First-principles data

Bi2 Ge3 O9 (P6_3/m, #176) by GGA-PBE => shear modulus (isotropic average) 28.4 GPa, isotropic modulus of elasticity E 67.9 GPa, isotropic Poisson ratio ν 0.193, elastic stiffness constant C11 85.5 GPa, elastic stiffness constant C12 10.9 GPa, elastic stiffness constant C13 20.2 GPa
C2 Ge1 Ti3 (P6_3/mmc, #194) by HSEsol => shear modulus (isotropic average) 153 GPa, isotropic modulus of elasticity E 368 GPa, isotropic Poisson ratio ν 0.201, elastic stiffness constant C11 414 GPa, elastic stiffness constant C12 109 GPa, elastic stiffness constant C13 104 GPa [lab value: shear modulus = 135 GPa (300 K, resonant ultrasound spectroscopy), Young's modulus = 323 GPa (ceramic), Poisson's ratio = 0.19 (300 K, ultrasonic pulse echo)]
eitelite Na2Mg(CO3)2 by vdW-DF3-opt2 => shear modulus (isotropic average) 39.9 GPa, isotropic modulus of elasticity E 102 GPa, isotropic Poisson ratio ν 0.272, elastic stiffness constant C11 180 GPa, elastic stiffness constant C12 48.5 GPa, elastic stiffness constant C13 33.5 GPa
As2 In2 Sr1 (P6_3/mmc, #194) by r²SCAN => shear modulus (isotropic average) 32.6 GPa, isotropic modulus of elasticity E 81.0 GPa, isotropic Poisson ratio ν 0.241, elastic stiffness constant C11 96.0 GPa, elastic stiffness constant C12 27.0 GPa, elastic stiffness constant C13 31.2 GPa
khatyrkite (copper dialuminide) by BEEF-vdW => shear modulus (isotropic average) 37.5 GPa, isotropic modulus of elasticity E 99.6 GPa, isotropic Poisson ratio ν 0.329, elastic stiffness constant C11 168 GPa, elastic stiffness constant C12 67.7 GPa, elastic stiffness constant C13 54.3 GPa [lab value: shear modulus = 41.4 GPa (4.2 K, ultrasonic pulse-echo), Young's modulus = 105 GPa (body-centred tetragonal), Poisson's ratio = 0.34 (4.2 K, ultrasonic pulse-echo)]
Na1 O3 Os1 (Pnma, #62) by B3LYP => shear modulus (isotropic average) 99.3 GPa, isotropic modulus of elasticity E 248 GPa, isotropic Poisson ratio ν 0.247, elastic stiffness constant C11 288 GPa, elastic stiffness constant C12 76.9 GPa, elastic stiffness constant C13 137 GPa
dimorphite (tetraarsenic trisulfide) (Pnma, #62) by optB86b-vdW => shear modulus (isotropic average) 5.96 GPa, isotropic modulus of elasticity E 15.1 GPa, isotropic Poisson ratio ν 0.263, elastic stiffness constant C11 18.1 GPa, elastic stiffness constant C12 7.5 GPa, elastic stiffness constant C13 6.7 GPa
C16 Zr2Ni by revPBE+D3 => shear modulus (isotropic average) 26.8 GPa, isotropic modulus of elasticity E 75.1 GPa, isotropic Poisson ratio ν 0.404, elastic stiffness constant C11 181 GPa, elastic stiffness constant C12 131 GPa, elastic stiffness constant C13 93.0 GPa [lab value: C11 = 159 GPa (CuAl2 (C16) type), C12 = 128.2 GPa (single crystal, 293 K), C13 = 85 GPa (CuAl2 (C16) type); Zr2Ni (I4/mcm): Young's modulus = 76.82 GPa (polycrystal, film, nanoindentation)]
hcp Hf (P63/mmc) by optB88-vdW => shear modulus (isotropic average) 53.5 GPa, isotropic modulus of elasticity E 139 GPa, isotropic Poisson ratio ν 0.295, elastic stiffness constant C11 184 GPa, elastic stiffness constant C12 74.0 GPa, elastic stiffness constant C13 74.9 GPa [lab value: shear modulus = 56 GPa (293 K), Young's modulus = 138 GPa (hcp, 294 K), Poisson's ratio = 0.26 (hcp, 298 K), C11 = 181.1 GPa (hexagonal, single crystal, 293 K), C12 = 77 GPa (hexagonal, single crystal, 298 K), C13 = 66.1 GPa (hcp, single crystal, 298 K, contains 4.1 mass% Zr)]
NaCl-type strontium monotelluride by vdW-DF-cx => shear modulus (isotropic average) 22.2 GPa, isotropic modulus of elasticity E 55.2 GPa, isotropic Poisson ratio ν 0.241, elastic stiffness constant C11 88.5 GPa, elastic stiffness constant C12 9.1 GPa, elastic stiffness constant C13 9.1 GPa
beta-plumbous fluoride by revPBE => shear modulus (isotropic average) 21.1 GPa, isotropic modulus of elasticity E 56.6 GPa, isotropic Poisson ratio ν 0.340, elastic stiffness constant C11 95.0 GPa, elastic stiffness constant C12 40.8 GPa, elastic stiffness constant C13 40.8 GPa [lab value: shear modulus = 22.7 GPa (β), Young's modulus = 60.6 GPa (β), Poisson's ratio = 0.333 (fluorite, single crystal, 300 K, Hill average of single-crystal constants, ultrasonic pulse), C11 = 96.1 GPa (at room temperature), C12 = 47.2 GPa (cubic, single crystal, 300 K)]
platinum (Pt) by optB86b-vdW => shear modulus (isotropic average) 55.7 GPa, isotropic modulus of elasticity E 156 GPa, isotropic Poisson ratio ν 0.402, elastic stiffness constant C11 327 GPa, elastic stiffness constant C12 237 GPa, elastic stiffness constant C13 237 GPa [lab value: shear modulus = 63 GPa, Young's modulus = 169 GPa (fcc, 293 K, dynamic), Poisson's ratio = 0.377 (cast), C11 = 346.7 GPa (cubic, single crystal), C12 = 251 GPa (cubic, single crystal, 298 K)]
C54 titanium disilicide by r²SCAN => shear modulus (isotropic average) 122 GPa, isotropic modulus of elasticity E 288 GPa, isotropic Poisson ratio ν 0.179, elastic stiffness constant C11 339 GPa, elastic stiffness constant C12 22.1 GPa, elastic stiffness constant C13 86.8 GPa [lab value: shear modulus = 116.9 GPa (single crystal, Hill average of Nakamura's measured elastic constants), Young's modulus = 260 GPa, Poisson's ratio = 0.188 (single crystal, Hill average of Nakamura's measured elastic constants)]
NbIr (P4/mmm) by vdW-DF-cx => shear modulus (isotropic average) 115 GPa, isotropic modulus of elasticity E 303 GPa, isotropic Poisson ratio ν 0.320, elastic stiffness constant C11 470 GPa, elastic stiffness constant C12 146 GPa, elastic stiffness constant C13 208 GPa [lab value: Young's modulus = 268 GPa (L1_0)]
matlockite-type lead bromide fluoride by rev-vdW-DF2 => shear modulus (isotropic average) 18.0 GPa, isotropic modulus of elasticity E 47.8 GPa, isotropic Poisson ratio ν 0.323, elastic stiffness constant C11 76.1 GPa, elastic stiffness constant C12 40.5 GPa, elastic stiffness constant C13 36.7 GPa
thallium arsenic selenide (Tl3AsSe3) (R3m, #160) by HSE06+D3 => shear modulus (isotropic average) 10.2 GPa, isotropic modulus of elasticity E 27.1 GPa, isotropic Poisson ratio ν 0.332, elastic stiffness constant C11 40.2 GPa, elastic stiffness constant C12 16.7 GPa, elastic stiffness constant C13 22.2 GPa [lab value: C11 = 33.9 GPa (acoustic velocity)]